Simulation summary

Calculations on FeCrGe [P6_3/mmc] with PBE yield an electronic density of states near the Fermi level (within about 0.2 eV) of 0.809 states/eV per atom, a spin polarization around the Fermi energy of 22.93 % and a largest local spin magnetic moment μ_spin of 1.946 μ_B.
With PBEsol, we obtain for WMo3C4 [Imm2] (under +1.5% shear between [001] and [010]) an electronic density of states near the Fermi level (within about 0.2 eV) of 0.195 states/eV per atom, an E(ε) − E(0) of 2.047 meV/atom and a shearing stress of 4.287 GPa.
With PBEsol, we obtain for rutile RuO2 an electronic density of states near the Fermi level (within about 0.2 eV) of 0.573 states/eV per atom and an energy relative to the Pa-3 phase of -44.48 meV/atom.
As measured, Ag (Fm-3m) has a shear modulus of 28 GPa (approximate), a Young's modulus of 82.7 GPa (fcc), a C11 of 124 GPa (single crystal, 300 K) and a C12 of 93.4 GPa (fcc, 298 K). With LDA, we obtain for fcc Ag an electronic density of states near the Fermi level (within about 0.2 eV) of 0.256 states/eV per atom, an average vF of 14.37 10⁵ m/s, an arithmetic mean of the Voigt and Reuss shear moduli of 38.12 GPa, a VRH Young's modulus of 104.8 GPa, an elastic stiffness coefficient c11 of 165.9 GPa and an elastic stiffness coefficient c12 of 125.5 GPa.
Calculations on InGaBi2 [R-3m] with vdW-DF-cx yield an electronic density of states near the Fermi level (within about 0.2 eV) of 0.615 states/eV per atom and an average vF of 9.480 10⁵ m/s.
With PBE, we obtain for PtGe2 [Pnnm] an electronic density of states near the Fermi level (within about 0.2 eV) of 0.373 states/eV per atom.
Calculations on Hf3TiN4 [R-3m] (+2.4% biaxial strain in the (10-10) plane) with PBE yield an electronic density of states near the Fermi level (within about 0.2 eV) of 0.346 states/eV per atom, an E(ε) − E(0) of 19.59 meV/atom and an average in-plane stress (tensile positive) of 11.48 GPa.
Calculations on NaLaSi4 [Pmmm] with PBEsol yield an electronic density of states near the Fermi level (within about 0.2 eV) of 0.526 states/eV per atom.
Calculations on PbGe2C [R3m] (+1.6% biaxial strain in the (11-20) plane) with PBEsol yield an electronic density of states near the Fermi level (within about 0.2 eV) of 0.133 states/eV per atom, an E(ε) − E(0) of 4.761 meV/atom and an average in-plane stress (tensile positive) of 2.296 GPa.
Calculations on Tl3Mg [P6_3/mmc] with r2SCAN (remark: doubtful) yield an electronic density of states near the Fermi level (within about 0.2 eV) of 0.428 states/eV per atom.
With PW91, we obtain for Ga4AlP2Bi3 [R3m] an electronic density of states near the Fermi level (within about 0.2 eV) of 0.149 states/eV per atom.
Calculations on Pb2CGe [P-4m2] with LAK yield an electronic density of states near the Fermi level (within about 0.2 eV) of 0.239 states/eV per atom.